{"compound": "hexagonal C₂HfN₂Nb₃", "space_group": "P6̄m2, hexagonal", "system": "O-on-N substitution (O_N), sublattice concentration 1/8", "method": "r²SCAN", "average DOS within approximately ±0.4 eV of the Fermi level [states/eV per atom]": 0.345}
{"compound": "trigonal InN₂Sc", "space_group": "P3m1, trigonal", "method": "PBEsol", "calculated largest energy gap near the Fermi level [eV]": 1.107, "calculated energy gap between occupied and unoccupied states [eV]": 1.107}
{"compound": "ZrTe2", "space_group": "P-3m1", "system": "sheet, 5 layers", "method": "LDA", "work function φ [eV]": 5.12}
{"compound": "monoclinic MoReSe₄", "space_group": "Cm, monoclinic", "method": "rev-vdW-DF2", "formation energy per atom [eV per atom]": -0.40}
{"compound": "CoFeNi", "system": "(001)-oriented slab, about 12 Å thick, orientation given in the ordered crystal's axes, with palladium in place of the outermost iron", "method": "revPBE", "average DOS within approximately ±0.2 eV of the Fermi level [states/eV per atom]": 1.028, "electron spin polarization in an energy window around E_F [%]": -70.13, "largest local magnetic moment (spin contribution) [μB]": 2.746}
{"compound": "orthorhombic MoS₄W", "space_group": "Pmma, orthorhombic", "system": "neutral vacancy on the W sublattice (V_W), 24-atom supercell", "method": "rev-vdW-DF2", "remark": "doubtful: the moment doesn't fit the electron count, so bands are partly filled on this k-mesh", "calculated energy gap between occupied and unoccupied states [eV]": 0.000}
{"compound": "khatyrkite (Al₂Cu)", "system": "(1 0 0) surface, 6.1 Å slab", "method": "PET-OMat-S (machine-learned potential)", "surface energy γ [J/m²]": 1.22}
{"compound": "rhombohedral SbScSe₂Te", "space_group": "R3m, rhombohedral", "system": "2D sheet, 3L", "method": "HSEsol", "calculated E_gap [eV]": 0.00}
{"compound": "ZnCd5Te6", "space_group": "P31m", "system": "neutral Te vacancy (site 1 of 3), 36-atom cell, from the pure elements", "method": "PBEsol", "energy of formation [eV]": 2.58}
{"compound": "silicon-I", "system": "substitutional O (O_Si), sublattice concentration 1/54", "method": "AM05", "remark": "doubtful: it includes the strain energy of another functional's geometry", "energy of substitution [eV]": -0.26}
{"compound": "orthorhombic CdF₄Zn(0 1 0)", "space_group": "Cmmm, orthorhombic", "system": "14.0 Å slab", "method": "PBEsol", "surface energy γ [J/m²]": 0.42}
{"compound": "cubic strontium fluoride", "system": "Ag-on-Sr substitution (Ag_Sr), sublattice concentration 1/8", "method": "r²SCAN", "energy of substitution [eV]": 9.45}
{"compound": "orthorhombic Hg₃S₄Zn", "space_group": "Amm2, orthorhombic", "method": "Stillinger-Weber (force field)", "maximum phonon frequency at Γ (simulation cell) [1/cm]": 416.3}
{"compound": "WMoS2Te2", "space_group": "P-6m2", "system": "neutral Te vacancy, 24-atom cell", "method": "HSEsol", "calculated energy gap between occupied and unoccupied states [eV]": 0.087}
{"compound": "orthorhombic Cs₃F₂H(0 0 1)", "space_group": "Immm, orthorhombic", "system": "6.4 Å slab", "method": "PBEsol", "E_vac − E_CBM [eV]": 0.78}
{"compound": "cubic Bi₅Si₃", "space_group": "Pm3̄m, cubic", "method": "r²SCAN", "remark": "doubtful: the cell and its end members may not have kept one structure", "ΔE_mix vs. Pm3̄m Si and Pm3̄m Bi [meV/atom]": 268.3}
{"compound": "trigonal GeSi", "space_group": "P3m1, trigonal", "method": "PBEsol", "lattice parameter along the a axis [angstrom]": 3.920, "c-axis lattice parameter [angstrom]": 12.88}
{"compound": "full-Heusler Co₂FeSi", "method": "PBE", "average v_F [10⁵ m/s]": 2.783, "largest local magnetic moment (spin contribution) [μB]": 2.712, "lab value": "ordered moment = 2.6 μB (L2_1 full Heusler, for Fe, 300 K, XMCD at L2)"}
{"compound": "rhombohedral CGe₃", "space_group": "R3m, rhombohedral", "method": "r²SCAN", "average DOS within approximately ±0.2 eV of the Fermi level [states/eV per atom]": 0.127}
{"compound": "MnO", "space_group": "R-3m", "system": "neutral Mn vacancy, under +4.5% of biaxial strain in the (0001) plane, 32-atom cell", "method": "PBE", "cell spin magnetic moment [μB]": 3, "largest local magnetic moment (spin contribution) [μB]": 3.973}
{"compound": "rhombohedral GaO₄ScZn", "space_group": "R3m, rhombohedral", "method": "HSE06", "calculated largest energy gap near the Fermi level [eV]": 4.189, "calculated energy gap between occupied and unoccupied states [eV]": 4.189}
{"compound": "trigonal MoSTe", "space_group": "P3̄m1, trigonal", "method": "PBE+D3(BJ)", "lattice parameter along the a axis [angstrom]": 3.319, "c-axis lattice parameter [angstrom]": 12.94, "crystallographic density D_x [g/cm3]": 6.880, "mean distance to the closest neighbouring atom [angstrom]": 2.515, "average layer spacing d_avg [angstrom]": 6.468}
{"compound": "trigonal BeCl₂ (beryllium chloride)", "space_group": "P3̄m1, trigonal", "system": "2D sheet, 4L", "method": "HSE06@PBE", "calculated minimum direct band gap [eV]": 7.650}
{"compound": "Ta3NbAs4O20", "space_group": "Pm", "method": "SevenNet-0+D3(BJ) (machine-learned potential)", "V/N [Å³ per atom]": 16.1}
{"compound": "TiSi", "space_group": "Cmmm", "system": "(010) surface, 6.3 Å film", "method": "WC", "work function φ [eV]": 3.62}
{"compound": "MgLu2S4", "space_group": "I41/amd", "system": "Ga substituting for Mg, 1 in 4", "method": "PBEsol", "lattice parameter along the a axis [angstrom]": 7.665, "c-axis lattice parameter [angstrom]": 10.81, "⟨d_NN⟩ (dopant site, 4-fold coordination) [angstrom]": 2.411, "relative change in mean atomic volume [%]": -0.850}
{"compound": "cubic FeMnPdSi", "space_group": "F4̄3m, cubic", "method": "PW91", "average DOS within approximately ±0.2 eV of the Fermi level [states/eV per atom]": 0.424, "average v_F [10⁵ m/s]": 4.233, "electron spin polarization in an energy window around E_F [%]": 52.41, "largest local magnetic moment (spin contribution) [μB]": 3.126}
{"compound": "PtCuAl4", "space_group": "I422", "method": "PBE", "formation energy per atom [eV per atom]": -0.44}
{"compound": "FeSi-type AlPt", "system": "Ga-on-Al substitution (Ga_Al), 25% Ga-doped", "method": "r²SCAN", "remark": "doubtful", "average DOS within approximately ±0.4 eV of the Fermi level [states/eV per atom]": 0.171}
{"compound": "CdHgSSe", "space_group": "P3m1", "system": "(11-20) surface, 6.5 Å film", "method": "HSEsol", "E_vac − E_CBM [eV]": 4.18}
{"compound": "CuVOTe", "space_group": "P4/nmm", "system": "(100) surface, 3.6 Å film", "method": "PBEsol", "largest local magnetic moment (spin contribution) [μB]": 1.864}
{"compound": "monoclinic Cd₄MgSTe₄(0 1 0)", "space_group": "Cm, monoclinic", "system": "9.1 Å slab", "method": "LDA", "E_vac − E_CBM [eV]": 4.04}